Simulation summary

In the lab, unstrained CuInSe2 (chalcopyrite, I-42d) shows a band gap of 1.04 eV (single crystal, 300 K, spectroscopic ellipsometry). AM05 gives chalcopyrite CuInSe2 (ε_[110] = +1.6%, uniaxial) a theoretical electronic band gap of 0.00 eV.
Experiment gives CuCl2 (C2/m) a formation enthalpy of -220.1 kJ/mol, or -0.7604 eV/atom (298 K). PBE+D3(BJ) predicts that CuCl2 (P-3m1) has a formation energy of -0.51 eV per atom.
PET-MAD-S 1.6 (machine-learned potential) gives NbZr3Si2Ge2 (Pm) a volume per atom of 17.6 Å³/atom.
DFT-PBEsol predicts that LaCuS2 (P2_1/c) (at 16 GPa) has a CBM effective mass of 0.38 m0.
MACE-MPA-0 (machine-learned potential) gives Cs2Mn3N2Se (P6/mmm) (remark: not the ground state) a lowest zone-center optical phonon frequency (negative if imaginary) of -198.6 cm-1.
DFT-r2SCAN gives SiGe (Pmma) an incompressibility of 85 GPa.
DFT-PBE gives RuCrCN (R3m) (at 5 GPa) an electronic DOS in a window of about ±0.2 eV centered on the Fermi energy of 0.775 states/eV per atom, a mean carrier speed at the Fermi energy of 1.720 10⁵ m/s, a spin polarization near the Fermi level of 48.71 % and a largest local magnetic moment (spin contribution) of 1.926 Bohr magnetons.
DFT-PBEsol gives LuInGa2O6 (P-3m1) a hole eff. mass (directional harmonic avg.) of 1.991 m0, a G_VRH of 78.82 GPa, a Hill Young's modulus E_H of 207.3 GPa, an elastic modulus C11 of 279.0 GPa, an elastic modulus C12 of 140.5 GPa and an elastic modulus C13 of 143.2 GPa.
DFT-PBE predicts that InBi (P63/mmc) has an incompressibility of 37 GPa.
EAM (force field) predicts that PtCu3Al4 (P4/mmm) (+1.5% biaxial strain in the (001) plane) has a volume per atom of 15.0 Å³/atom.
PET-MAD-S 1.6+D3(BJ) (machine-learned potential) gives Al2O3 (R3m) a lowest zone-center optical phonon frequency (negative if imaginary) of 233.2 cm-1.
In experiments on GaAlO3 (alloy, R-3c), the band gap is 6.45 eV (film, XPS energy-loss onset). HSE06@PBE gives GaAlO3 (R3) ((0001) biaxial strain, ε = +1%) a theoretical electronic band gap of 5.44 eV.
revPBE predicts that Na2CdGeO4 (Pmm2) has a formation energy of -1.19 eV per atom.
DFT-PBEsol gives RhCo11 (Pmm2) a net magnetization of 1.50 μ_B/atom.
DFT-PBEsol predicts that an atomically thin sheet of SnO has a valence band maximum below the vacuum level of 5.51 eV.
PET-OMat-S (machine-learned potential) gives CdZn3SO3 (Pm) ((001) biaxial strain, ε = -0.75%) (remark: without LO-TO splitting) an ω_max(Γ) of 514 cm-1.
rVV10 predicts that Ga4TeSe3 (P3m1) (ε_[11-20] = +2.25%, uniaxial) has a strain averaged over the two transverse directions of -0.562 %.
DFT-PBEsol gives Hf2TaGeO8 (Pmm2) a formation energy of -2.83 eV per atom.
DFT (LDA) predicts that NaYAsBr (R3m) (+2% biaxial strain in the (0001) plane, other dimensions held) has an average nearest-neighbour interatomic distance of 2.869 angstrom, a min. Y–1NN distance of 2.746 angstrom and a maximum distance from Y to its first-shell neighbors of 3.072 angstrom.
SevenNet-l3i5 (machine-learned potential) gives tetragonal scheelite BiVO4 (I41/a) (+1.5% uniaxial strain along [110]) a strain energy E_s of 1.164 meV/atom and a uniaxial stress (tension positive) of 1.885 GPa.
MACE-MPA-0 (machine-learned potential) gives PbSbO3 (Fm-3m) (remark: doubtful) a formation energy of -1.30 eV per atom.
HSE06@PBE predicts that Ag2PbBiI (P3m1) has a theoretical E_g^dir of 0.863 eV.
DFT-r2SCAN gives LuYSc2O6 (P4/mmm) a formation energy of -3.28 eV per atom.
DFT-PBEsol gives HfZrCrN3 (I4mm) a formation energy of -1.48 eV per atom.
CHGNet 0.3.0 (machine-learned potential) gives BaSrZr2O6 (P4/mmm) a volume per atom of 15.1 Å³/atom.
DFT-r2SCAN gives ScAg2Cd (Fm-3m) a theoretical electronic band gap of 0.00 eV.
DFT-PBEsol gives L12 YAl3 (Pm-3m) a volume per atom of 18.8 Å³/atom.
DFT-PBEsol predicts that CoNiSi4 (P4/mmm) ((001) biaxial strain, ε = -1.5%) has a cell length a of 3.718 angstrom, a lattice parameter c of 5.423 angstrom, a calculated density of 5.095 g/cm3, an average nearest-neighbour interatomic distance of 2.291 angstrom, a min. Co–1NN distance of 2.286 angstrom and a maximum distance from Co to its first-shell neighbors of 2.286 angstrom.
DFT-HSE06 gives Sc8AlInN10 (R-3m) (at 12 GPa) a theoretical electronic band gap of 1.07 eV.
DFT-PBE predicts that Mn2PI (R-3m) (remark: not the ground state) has a net magnetization of 1.34 μ_B/atom.
DFT-PBE predicts that Sr4PdPb (Pmn2_1) (-3.6% [010] uniaxial strain, lateral dimensions fixed) has an electronic DOS in a window of about ±0.4 eV centered on the Fermi energy of 0.598 states/eV per atom, a strain energy E_s of 5.278 meV/atom and a uniaxial stress (tension positive) of -1.290 GPa.
WC gives BiCuSeO (P4/nmm) (at 2.5 GPa) a theoretical E_g^dir of 0.365 eV.